Calculated properties

SnPtS$_{3}$Se (Cm, No. 8), uniaxially strained by +3% along [001], zero transverse strain
functional: HSE06+D3(BJ)
lowest zone-center optical phonon frequency (negative if imaginary): 94.59 cm⁻¹

BaY$_{2}$Ag$_{3}$ (P4/mmm, No. 123)
functional: PET-OMat-S (machine-learned potential)
bulk modulus B$_{0}$: 45 GPa

ReNi5 (P-62m)
functional: GGA-PBEsol
remark: without LO-TO splitting
highest phonon wavenumber at q = 0 (without LO–TO splitting): 294 cm⁻¹

Ca$_{3}$ZnV$_{2}$O$_{8}$ (R$\bar{3}$m, No. 166)
functional: SOGGA
formation energy per atom: -2.43 eV per atom

Rb$_{2}$TeCl$_{4}$I$_{2}$ (I4/m, No. 87), with the lattice vectors of Cs$_{2}$TeCl$_{4}$I$_{2}$
functional: r²SCAN
avg. NN distance r$_{NN}$: 2.836 Å
average nearest-neighbor distance at the 12-coordinate Rb site: 3.961 Å

WPt$_{2}$Ni (Pmmm, No. 47)
functional: PBEsol+DMFT
maximum PM-phase persistent d-shell moment: 0.129 Bohr magnetons
largest instantaneous d-shell magnetic moment: 1.025 Bohr magnetons
QP mass enhancement: 1.235

scheelite-type barium molybdate, +1.5% biaxial strain parallel to (001)
functional: r²SCAN
lowest zone-center optical phonon frequency (negative if imaginary): 80.17 cm⁻¹
average ε$_{∞}$: 3.351
zero-frequency electronic refractive index (directional average): 1.831
optical anisotropy Δn (n$_{e}$ − n$_{o}$): -0.007

Cu$_{6}$TaVTe$_{8}$ (P$\bar{4}$m2, No. 115)
functional: v2-sregTM
orientationally averaged effective hole mass (harmonic average): 0.436 m0

Zr$_{2}$MoSi$_{6}$ (C222, No. 21)
functional: vdW-DF2
computed electronic band gap: 0.00 eV

CuNbO$_{3}$ (C2/m, No. 12), -2% biaxial strain parallel to (001)
functional: r²SCAN
average volume per atom: 13.3 A^3/atom
experiment: unstrained CuNbO3 (C2/m): volume 13.54 Å³/atom (diffraction)

LiKPdH$_{2}$ (I4mm, No. 107)
functional: PET-OMAD-S (machine-learned potential)
G$_{VRH}$: 7.46 GPa
Young's modulus (Voigt–Reuss–Hill average): 20.31 GPa
single-crystal elastic constant C11: 35.74 GPa
single-crystal elastic constant C12: 20.38 GPa
single-crystal elastic constant C13: 9.81 GPa
single-crystal elastic constant C33: 74.29 GPa

KScO$_{2}$ (P6$_{3}$/mmc, No. 194)
functional: r²SCAN
average volume per atom: 13.7 A^3/atom

NaCaClBr$_{2}$ (Cmcm, No. 63)
functional: HSE
orientationally averaged effective hole mass (harmonic average): 1.417 m0
G$_{VRH}$: 6.12 GPa
Young's modulus (Voigt–Reuss–Hill average): 16.59 GPa
highest Γ-point phonon frequency of the simulation cell: 231.0 cm⁻¹
Hill-averaged Poisson ratio: 0.356
longitudinal wave speed c$_{L}$ in a polycrystal: 3.014 km/s

Gd$_{3}$Sc$_{3}$TeO$_{12}$ (R3, No. 146)
functional: SOGGA11
remark: doubtful: it relaxed to a cell whose proportions differ from the given one's by over 8%
net magnetization: 1.11 Bohr magnetons per atom

La2RuCuC (P4/mmm)
functional: optB88-vdW
remark: doubtful: it includes the strain energy of another functional's geometry
formation energy per atom: -0.27 eV per atom

cesium peroxide (CsO) (Cmce, No. 64)
functional: r²SCAN+D3(BJ)-ATM
formation energy per atom: -1.18 eV per atom
experiment: Cs2O2 (Immm): formation enthalpy -120.5 kcal/mol